formula & symmetry & method & remark & result & measured \\
\hline
TbCu3Te3 & R-3 & DFT-r2SCAN & 4f levels left out & calculated band gap 0.84 eV & - \\
HoMoO4Cl & C2/m & r²SCAN+rVV10 & - & ρ$_{calc}$ 5.10 g/cm^3; decomposition energy (negative if stable) -44 meV atom⁻¹ & - \\
Th(SeO3)(SeO4) & P21/c & an optimally tuned hybrid with spin-orbit coupling & - & calculated band gap 7.10 eV & - \\
orthorhombic Gd$_3$Zn$_{11}$(123) surface & Immm, no. 71 & RPBE & - & RPBE adsorption energy of OH -1.14 eV; ΔE_Cl (RPBE) -1.88 eV; RPBE ΔΔE_ads (Cl − OH) -0.741 eV & - \\
orthorhombic V$_{12}$Ge$_3$P & Pmmm, no. 47 & DFT-r2SCAN & - & formation enthalpy -0.47 eV per atom & - \\
Rb3Bi2I6Br3 & P-3m1 & r²SCAN+rVV10 & - & ρ$_{calc}$ 4.62 g/cm^3; decomposition energy (negative if stable) 34 meV atom⁻¹; E$_{coh}$ 2.59 eV per atom & - \\
monoclinic Ca$_8$CoMn$_8$Si$_7$O$_{32}$ & Cm, no. 8 & DFT-HSE06 & - & atomic volume 12.7 A^3/atom & - \\
tetragonal Co$_3$Pd$_5$ & P4/mmm, no. 123 & DFT-r2SCAN & - & bulk modulus B$_0$ 180 GPa & - \\
Gd3Ga5O12 & Ia-3d & DFT-HSE06 & - & atomic volume 11.8 A^3/atom & volume = 11.87 Å³/atom (diffraction) \\
tetragonal TiCd$_8$Sn$_4$Ge$_3$P$_{16}$ & I$\bar{4}$, no. 82 & r²SCANh & - & magnetization M 0.00 μB/atom & - \\
PrRh2Pb & Fm-3m & DFT-r2SCAN & - & G 22 GPa; E-modulus 62 GPa & - \\
monoclinic Ca$_{16}$RhSi$_7$O$_{32}$ & Cm, no. 8 & DFT-r2SCAN & - & ρ$_{calc}$ 3.11 g/cm^3; E$_{coh}$ 6.05 eV per atom & - \\